Calculated properties

formula & space group & system & theory & remark & mean atomic volume [Å³/atom] & expt. \\
\hline
Nb-Li compound NbLi$_7$ & Fm$\bar{3}$m, cubic & - & HISS & - & 20 & - \\
V$_3$Si$_5$Ge & C2, monoclinic & - & GGA-PBEsol & - & 13 & - \\
C18H12AuS12 & P-1 & - & DFT-LDA & - & 12 & volume 12.71 Å³/atom (9 K, diffraction) \\
AlIn$_4$N$_4$Sb & R3m, rhombohedral & +1% biaxial strain in the (0001) plane & PET-MAD-S 1.6 (machine-learned potential) & - & 18 & - \\
Ag-Au-In compound Ag$_2$AuIn$_4$ & C2/m, monoclinic & - & vdW-DF3-opt1 & - & 23 & - \\
lithium cyanamide & I4/mmm, tetragonal & -0.5% biaxial strain in the (001) plane & GGA-PBEsol & - & 12 & unstrained Li2CN2 (I4/mmm): volume 11.78 Å³/atom (diffraction) \\
NbO-type molybdenum mononitride & - & - & GGA-PBEsol & - & 11 & MoN (P63mc): volume 10.01 Å³/atom (diffraction) \\
zirconium niobium gallium carbide ZrNbGaC & P$\bar{6}$m2, hexagonal & - & HSEsol & - & 15 & - \\
Ti-Sn compound Ti$_3$Sn & Cmcm, orthorhombic & at 12 GPa & PET-OMAD-S (machine-learned potential) & doubtful: it relaxed to a cell whose proportions differ from the given one's by over 8% & 16 & - \\
Y-Ni-Cu compound Y$_3$Ni$_2$Cu$_3$ & P$\bar{6}$2m, hexagonal & - & GGA-PBEsol & - & 18 & - \\
Ba-Ag-Ga compound BaAg$_2$Ga$_3$ & P6/mmm, hexagonal & - & r²SCAN & - & 21 & - \\
Co-Ni-Pt compound Co$_4$Ni$_3$Pt & P2/m, monoclinic & - & SevenNet-l3i5 (machine-learned potential) & - & 11 & - \\
Ni7PtSn8 & P-3m1 & - & r²SCAN & - & 17 & - \\
ordered Mg$_{0.5}$Hg$_{0.5}$S & Cm, monoclinic & -2% biaxial strain in the (001) plane & r²SCAN & - & 24 & - \\
Ba-Ni compound BaNi$_3$ & R$\bar{3}$m, rhombohedral & -3% biaxial strain in the (0001) plane & r²SCAN & - & 18 & - \\
Rh6SnPb & Cm & - & PET-OMAD-S (machine-learned potential) & - & 15 & - \\
MnCoPt2Ni2 & P2/m & - & r²SCAN & - & 13 & - \\
V-Cr compound V$_5$Cr$_3$ & P4/mmm, tetragonal & - & r²SCAN & - & 12 & - \\
yttrium silver silicide YAg$_2$Si$_2$ & I4/mmm, tetragonal & - & GGA-PBEsol & - & 18 & - \\
Hf2SSeTe2 & Pmm2 & at 1.5 GPa & r²SCAN & - & 28 & - \\
Ni-Cu-Au compound Ni$_8$CuAu$_3$ & P$\bar{6}$m2, hexagonal & at 1.5 GPa & GGA-PBEsol & - & 12 & - \\
Ru4IrNiAl6 & P4mm & - & SevenNet-l3i5 (machine-learned potential) & - & 14 & - \\
phosphorus & R$\bar{3}$m, rhombohedral & - & rVV10 & - & 26 & P (Cmce): volume 19.03 Å³/atom (293 K, diffraction) \\
Sr-Zn-Sn compound SrZnSn$_2$ & Cmcm, orthorhombic & - & PET-MAD-S 1.6 (machine-learned potential) & - & 27 & - \\